Computed values

Sc2AlInN4 (Pmmm) / GGA-PBE / bulk elastic modulus: 191 GPa
monoclinic SnGeC2Si8 (Cm, no. 8) / PET-OMat-S (machine-learned potential) (remark: doubtful: the cell and its end members may not have kept one structure) / ΔH_mix relative to SnGe3Si8 (P1) and SnC3Si8 (P1): 149.9 meV atom⁻¹
orthorhombic Zn2CdS2Se (Imm2, no. 44) / GGA-PBE / E_f: -0.72 eV per atom
rhombohedral GeSb2Te4 (GST124) (R3m, no. 160), two-dimensional (2D) nanosheet, 1L nanosheet / PET-OMat-S (machine-learned potential) (remark: doubtful: it includes the strain energy of another functional's geometry) / E_f: -0.10 eV per atom
karrooite (MgTi2O5) (Cmcm) / GGA-PBE / E_f: -3.00 eV per atom [expt.: formation enthalpy = -3.251 eV/atom (298 K, NIST-JANAF thermochemical tables)]
sinoite (disilicon dinitride oxide), S_N defect, 1 of 16 replaced / GGA-PBE / substitution energy E_sub: 4.86 eV
trigonal WNbS3Te (P3m1, no. 156), V_S^{×} defect (site 2 of 3), 24-atom simulation cell / DFT-LDA / D(E) averaged from about 0.4 eV below to about 0.4 eV above EF: 0.364 states/eV per atom
orthorhombic TiZrC2 (Pmmn, no. 59), (010) surface, 6.8 Å thick / r²SCAN / D(E) averaged from about 0.2 eV below to about 0.2 eV above EF: 0.157 states/eV per atom
orthorhombic Cu3Ni2 (Immm, no. 71), (001) surface, 18.6 Å thick / MACE-MPA-0 (machine-learned potential) / surface energy per unit area: 1.64 J m-2
hexagonal In2SbI (P63mc, no. 186), two-dimensional (2D) nanosheet, 3 layers thick / r²SCAN+D3(BJ) (remark: doubtful) / E_vac − E_VBM: 3.82 eV
monoclinic copper germanium sulfide (Cc, no. 9), (010) surface, 11.3 Å thick / GGA-PBE / surface energy per unit area: 0.37 J m-2
trigonal TiS2 (titanium disulfide) (P-3m1, no. 164) / DFT-LDA (remark: doubtful: it includes the strain energy of another functional's geometry) / E_f: -1.47 eV per atom [expt.: formation enthalpy = -407 kJ/mol (powder, thermochemical tables of Kubaschewski et al.)]
trigonal GaBSb2 (P3m1, no. 156), (11-20) surface, 7.9 Å thick / PBE+D3 / E_vac − E_VBM: 4.42 eV
rhombohedral YLa3O6 (R-3, no. 148) / MACE-MPA-0 (machine-learned potential) / E_f: -3.64 eV per atom
trigonal Zn2CdO3 (P3m1, no. 156), N_O defect (next to 4 Zn), N doping level: 16.7% / GGA-PBE / lattice parameter a: 3.339 angstrom / length of lattice vector c: 8.493 angstrom / mean distance between the dopant and its 4 nearest neighbours: 2.013 angstrom / relative change in volume per atom: -0.565 %
orthorhombic Ge2SnSiO8 (Immm, no. 71) / GGA-PBEsol / mean atomic volume: 9.8 Å³ per atom
chalcopyrite AgGaS2 (I-42d), (110) surface, 4.1 Å film / HSE06@PBE / E_vac − E_VBM: 7.12 eV
orthorhombic Re4Y2SiGeC2 (Amm2, no. 38) / WC / D(E) averaged from about 0.4 eV below to about 0.4 eV above EF: 0.511 states/eV per atom
Pb4Te3S (Pm-3m) / PET-OMAD-S (machine-learned potential) (remark: doubtful: the cell and its end members may not have kept one structure) / ΔH_mix relative to PbS (Fm-3m) and PbTe (Fm-3m): 53.38 meV atom⁻¹
rhombohedral CdCl2 (cadmium chloride) (R-3m, no. 166) / r²SCAN+D3(BJ) / calculated band gap: 4.11 eV [expt.: band gap = 6.4 eV (single crystal, near-normal-incidence reflectance)]
hexagonal Pb2Mo (P6222, no. 180), (0001) surface, 5.0 Å thick / GGA-PBEsol / E_vac − EF: 3.91 eV
trigonal GaNbC2 (P-3m1, no. 164), (11-20) surface, 8.8 Å thick / GGA-PBE / E_vac − EF: 4.28 eV
trigonal InAg (P3m1, no. 156), (11-20) surface, 7.8 Å thick / DFT-LDA (remark: doubtful) / D(E) averaged from about 0.2 eV below to about 0.2 eV above EF: 0.342 states/eV per atom
Sr4Hf2ZrSnO12 (P2/m) / HSE06@PBE / calculated band gap: 6.00 eV
monoclinic Al6Ag (C2/m, no. 12), V_Al^{×} defect (next to 1 Ag and 11 Al), 28-site supercell, μ_Al at the Al-rich limit / PET-OMat-S (machine-learned potential) / defect formation energy: 0.49 eV
trigonal Ge5Si (P3m1, no. 156), (11-20) surface, H-passivated thin film, t = 8.1 Å / HSE / electron affinity χ: 3.24 eV
wurtzite aluminum nitride, (11-20) surface, 6.3 Å thick / GGA-PBEsol / calculated band gap: 2.71 eV [expt.: bulk AlN (hexagonal, P63mc): band gap = 6.28 eV (0 K)]
hexagonal CoMnGe2 (P6/mmm, no. 191), Pd_Co defect, 1 of 9 replaced / GGA-PBEsol / D(E) averaged from about 0.4 eV below to about 0.4 eV above EF: 0.628 states/eV per atom / spin polarisation of the electronic states near the Fermi level: 12.70 % / total magnetic moment per cell: 15.35 μ_B / maximum local spin moment: 1.848 μ_B
alpha-GeSe (Pnma), sheet, 1 layer / GGA-PBE / calculated band gap: 1.11 eV [expt.: GeSe (Pnma): band gap = 1.26 eV (nanostructure, 4 layers, diffuse reflectance)]
bcc Fe (Im-3m), (001) surface, 7.0 Å film / GGA-PBE / D(E) averaged from about 0.2 eV below to about 0.2 eV above EF: 1.077 states/eV per atom / spin polarisation of the electronic states near the Fermi level: -41.33 % / maximum local spin moment: 3.079 μ_B
rhombohedral GaInN2 (R3m, no. 160), Ga_In^{×} defect, 28-atom simulation cell / GGA-PBEsol / mean outward relaxation of the nearest neighbours around the defect: -0.158 angstrom / maximum change in position of a host atom: 0.172 angstrom
Li4SSe (R-3m), (11-20) surface, 6.2 Å film / DFT-LDA (remark: doubtful: it includes the strain energy of another functional's geometry) / surface energy per unit area: 0.58 J m-2